TaNbN$_{2}$Cl$_{2}$ (space group No. 25); r2SCAN+rVV10; lowest optical phonon frequency at Γ: 128 cm^-1; ω$_{max}$(Γ) without LO-TO splitting: 617 cm^-1
GaHf$_{2}$AsTe$_{2}$ (space group No. 115); DFT (r2SCAN); room-temperature resistivity: 64 μΩ cm
InCl$_{3}$ (space group No. 12); rev-vdW-DF2; crystal density: 3.43 g/cm^3; energy relative to competing phases: -273 meV atom⁻¹; vs measured: density 3.45 g/cm³ (monoclinic, 293 K)
NiP$_{8}$ (space group No. 1); DFT (r2SCAN) (remark: without LO-TO splitting); highest optical phonon frequency at Γ: 479 cm^-1
Ba$_{2}$AcN$_{2}$Cl (space group No. 8), without spin polarization; r2SCAN+rVV10; crystal density: 6.27 g/cm^3; atomisation energy per atom: 4.75 eV per atom
K2Sn2O3 (space group Pmmn); DFT (r2SCAN); volume per atom: 21 Å^3/atom; vs measured: K2Sn2O3 (R-3m): volume 21.28 Å³/atom (diffraction)
InSi$_{2}$SCl (space group No. 156); vdW-DF3-opt2; volume per atom: 25 Å^3/atom
PmErIn$_{2}$ (space group No. 225); DFT (r2SCAN); crystal density: 8.39 g/cm^3; energy relative to competing phases: 10 meV atom⁻¹; Fermi-level density of states: 0.49 per eV per atom